Measurements on Sr3Fe2O5Br2 (I4/mmm) find a volume of 16.56 Å³/atom (diffraction). We ran LDA on Sr3Fe2O5Br2 (I4/mmm, No. 139) and found that its volume is 15.3 A^3/atom.
When TaNbCN (Pmm2) is calculated with MACE-MPA-0 (machine-learned potential), the volume is 11.3 A^3/atom.
We ran PBE on Zr2NbO6 (P-3m1, No. 164) and found that its volume is 10.8 A^3/atom.
We ran PBE on BaCu2As2 (I4/mmm, No. 139) and found that its volume is 21.2 A^3/atom.
When ZrSi4C5 (Imm2, No. 44) is calculated with PET-MAD-S 1.6 (machine-learned potential), the volume is 11.4 A^3/atom.
When SnSi3O8 (R3m, No. 160) (2.5 GPa) is calculated with rigid-ion Morse (force field), the volume is 19.2 A^3/atom.
We ran LDA on MgCd3Te4 (P3m1, No. 156) and found that its volume is 32.5 A^3/atom.
When Nb2CrCo9 (P63mc, No. 186) is calculated with PBE, the volume is 12.2 A^3/atom.
We ran SevenNet-l3i5 (machine-learned potential) on MgZn2O3 (P3m1, No. 156) and found that its volume is 12.4 A^3/atom.
We ran PET-OMat-S (machine-learned potential) on Ti4CN3 (Pm-3m, No. 221) and found that its volume is 9.7 A^3/atom.
When Ga2AlP3 (Imm2, No. 44) is calculated with LDA, the volume is 20.0 A^3/atom.
We ran CHGNet 0.3.0 (machine-learned potential) on Co6Cu (R-3m, No. 166) (biaxially strained by +2% in the (0001) plane) and found that its volume is 11.3 A^3/atom.
Experimentally, unstrained K2NiO2 (I4/mmm) has a volume of 20.06 Å³/atom (diffraction). When K2NiO2 (I4/mmm, No. 139) (biaxially strained by -1.2% in the (001) plane) is calculated with SevenNet-l3i5 (machine-learned potential), the volume is 20.4 A^3/atom.
We ran PBE on Pb6S5Se (P-3m1, No. 164) (biaxially strained by -2.4% in the (0001) plane) and found that its volume is 26.8 A^3/atom.
When W2O3Se3 (Cmm2, No. 35) is calculated with r2SCAN+D3(BJ)-ATM, the volume is 26.2 A^3/atom.
We ran PBEsol on GeSi2 (P-3m1, No. 164) and found that its volume is 21.0 A^3/atom.